DFT results

crystal & symmetry & system & functional & remark & result & measured \\
\hline
Co$_2$GaSc$_3$ & P4/mmm & -1.2% strain applied along the [001] axis & HSE06 hybrid DFT & without LO-TO splitting & top zone-centre optical mode 271 cm^-1 & - \\
AgCu$_2$Ti & Fm-3m & - & DFT (PBEsol) & - & density of states within about 0.2 eV of the Fermi energy 0.743 states/eV per atom; Fermi-surface average of v$_F$ 3.450 10⁵ m/s; G$_{Hill}$ 45.98 GPa; isotropic Young's modulus in the Voigt–Reuss–Hill (VRH) scheme 125.2 GPa; direction-averaged Drude plasma frequency 4.230 eV; product of resistivity and electron mean free path, averaged over directions 10.79 10⁻¹⁶ Ω m² & - \\
Co$_3$In$_3$Pd$_2$ & P-62m & - & r2SCAN meta-GGA & - & net spin moment 0.6 μB/atom & - \\
Al$_2$Mg$_2$SeTe$_4$ & P-3m1 & +0.5% strain applied along the [1-100] axis & PET-OMAD-S+D3(BJ) (machine-learned potential) & without LO-TO splitting & top zone-centre optical mode 416 cm^-1 & - \\
rocksaline MgMoN$_2$ & - & biaxially strained by +1.5% in the (10-10) plane & HSE06 hybrid DFT & - & average volume per atom 10 A^3/atom & unstrained MgMoN2 (P63/mmc): volume = 9.68 Å³/atom (298 K, diffraction) \\
NbTiZnIn & P4mm & - & PET-OMat-S (machine-learned potential) & - & C$_{44}$ 81.92 GPa; Poisson's ratio (Voigt–Reuss–Hill average) 0.294; isotropic aggregate V$_P$ 5.016 km s⁻¹; speed of sound (shear waves, polycrystal) 2.710 km s⁻¹; Debye temperature derived from elastic moduli 345.3 K & - \\
CNZr$_2$ & Pmma & - & r2SCAN meta-GGA & - & E$_{form}$ -1.4 eV/atom & - \\
AgBGeO$_4$ & I-4 & - & DSH & - & calculated band gap 5.5 eV & - \\